With r2SCAN+rVV10, we obtain for stibioclaudetite (SbAsO3) (P21/c) an incompressibility of 24 GPa.
Experiment gives MgSb2O6 (P42/mnm) a band gap of 4.05 eV (powder, UV-vis diffuse reflectance). With DD-RSH-CAM with spin-orbit coupling, we obtain for MgSb2O6 (P42/mnm) a calculated E_gap of 4.76 eV.
Calculations on monoclinic manganese nickel germanide (MnNi3Ge2) (P21/m, monoclinic) with r2SCAN yield a max. atomic moment of 3.62 μ_B, a saturation magnetic polarisation Js of 0.00 T, an abs((N_↑ − N_↓)/(N_↑ + N_↓)) at EF of 0.00 % and a ferromagnetic stabilization energy relative to the lowest competing magnetic order of -9 meV per magnetic atom.
Calculations on monoclinic lithium chromium oxide (Li2CrO3) (C2/c, monoclinic) with r2SCAN+U yield an incompressibility of 92 GPa.
With r2SCAN, we obtain for a (331) slab of cubic cobalt aluminum silicide (Co2AlSi) (Fm-3m, cubic) a surface energy per unit area of 2.23 J/m^2.
Calculations on a (210) slab of cubic sodium wolframate (Fd-3m, cubic) with r2SCAN yield a surface energy per unit area of 0.64 J/m^2.
Calculations on tetragonal intermetallic Fe3Pd4Cu (P4/mmm, tetragonal) with r2SCAN yield a D_calc of 10.02 g/cm³, a decomposition energy ΔEd (compound minus competing phases) of 21 meV/atom, an E_coh of 4.40 eV per atom and a density of states at the Fermi level of 0.59 per eV per atom.
Calculations on BaMg2Al2N4 (Cm) with r2SCAN yield a D_calc of 4.25 g/cm³, a decomposition energy ΔEd (compound minus competing phases) of 6 meV/atom and an E_coh of 4.74 eV per atom.
Calculations on triclinic bismuth tantalum oxide (Bi4Ta2O11) (P-1, triclinic) with r2SCAN yield an incompressibility of 88 GPa.
Calculations on orthorhombic cesium lithium antimonide (CsLi2Sb) (Pmmn, orthorhombic) with r2SCAN+rVV10 yield a calculated E_gap of 1.22 eV.
Calculations on orthorhombic intermetallic Ce2Cu2Hg (Cmmm, orthorhombic) with r2SCAN (remark: not an altermagnet) yield a spin polarisation of the current along its most favourable direction of 0.00 %, a maximum altermagnetic splitting ΔE_max of 0.00 eV and an average AM spin splitting of 0.000 eV.
With LDA, we obtain for tetragonal tantalum zinc boride (Ta4ZnB) (P4/mcc, tetragonal) (compare: mixture) a LDA-calculated energy gap of 0.00 eV.